DFT results

We ran optB86b-vdW on TlOCl in Pmmn and found that its ΔH_f is -0.80 eV/atom. When La2MgAg in Fm-3m is calculated with DFT-r2SCAN, the ΔH_f is -0.13 eV/atom. We ran r²SCAN+U on Ca₃CoO₅ in P4/ncc and found that its ΔH_f is -2.48 eV/atom. We ran r²SCAN+U on ZnCrF₇ in Imma and found that its ΔH_f is -2.39 eV/atom. We ran DFT-r2SCAN on Sr11Bi3N3Te2 in P4mm and found that its ΔH_f is -1.24 eV/atom. We ran r²SCAN+U on Rb4CrO(CO3)2(HCO3) in Pm and found that its ΔH_f is -1.85 eV/atom. We ran HSEsol on K₂PdBr₄ in P4/mmm and found that its ΔH_f is -1.34 eV/atom. Experimentally, K2PdBr4 (P4/mmm) has a formation enthalpy of -1.389 eV/atom (298.15 K, National Bureau of Standards selected thermochemical value). We ran DFT-r2SCAN on Mg₂Ni₅ZnB in I4/mmm and found that its ΔH_f is -0.21 eV/atom.